First-principles data

Compound & Symmetry & System & measured & Method & Remark & Result \\
\hline
SnSSe & No. 186 & 2D sheet, number of layers: 2 & SnSSe (alloy, P-3m1): band gap 1.59 eV (nanostructure, diffuse reflectance) & HSE06@PBE & - & calculated band gap 1.3 eV \\
perovskite KMgF$_{3}$ & No. 221 & - & - & HSE06@PBE & - & calculated widest gap near the Fermi level 9.557 eV; calculated gap between filled and empty levels 9.557 eV \\
CsCl-type RuSi(110) slab & No. 221 & t$_{film}$ = 4.2 Å & - & GGA-PBE & - & surface energy 1.8 J/m² \\
B11 ZrAg & - & v$_\text{Zr}$ (q = 0), Zr-rich environment, 32 atoms per supercell & - & PET-OMAD-S (machine-learned potential) & - & formation energy 2.9 eV \\
GaAl5P4Sb2 & P1 & neutral P vacancy (site 2 of 4), 24-atom cell & - & r²SCAN & - & calculated gap between filled and empty levels 0.000 eV \\
ZnCd$_{4}$HgS$_{6}$ & No. 6 & - & - & WC & doubtful: it includes the strain energy of another functional's geometry & formation energy -0.6 eV per atom \\
Al$_{4}$P$_{2}$AsSb & No. 25 & - & - & GGA-PBEsol & - & volume 23 Å³ per atom \\
hexagonal GaP(11$\bar{2}$0) slab & - & t$_{film}$ = 7.8 Å & GaP (zinc-blende, F-43m): surface energy 1.9 J/m² ((110) face) & GGA-PBE & - & surface energy 0.6 J/m² \\